tetragonal TiAu4 [I4/m], uniaxially strained by +1% along [100] | PBEsol | volume 16.6 Å³/atom
La2Ni2SnSiN2 [P4mm] | r2SCAN | volume 16.7 Å³/atom
AlB2-type chromium diboride [P6/mmm], -1% (0001) biaxial strain | HSE06 (remark: doubtful) | volume 7.8 Å³/atom; vs experimental value: unstrained CrB2 (P6/mmm): volume 7.82 Å³/atom (diffraction)
trigonal VCrGaC [P3m1], P3m1 atomic arrangement with 33% mixed pairs | PBEsol | volume 11.2 Å³/atom
pyrite-type SnO2 [Pa-3] | MACE-MPA-0 (machine-learned potential) | volume 11.4 Å³/atom; vs experimental value: SnO2 (P42/mnm): volume 11.91 Å³/atom (diffraction)
orthorhombic HfRuGa2 [Cmcm] | HSE06 | volume 16.3 Å³/atom
rhombohedral SrAg3 [R-3m] | r2SCAN+SOC | volume 25.0 Å³/atom
V2CTe [P63/mmc] | LDA | volume 13.2 Å³/atom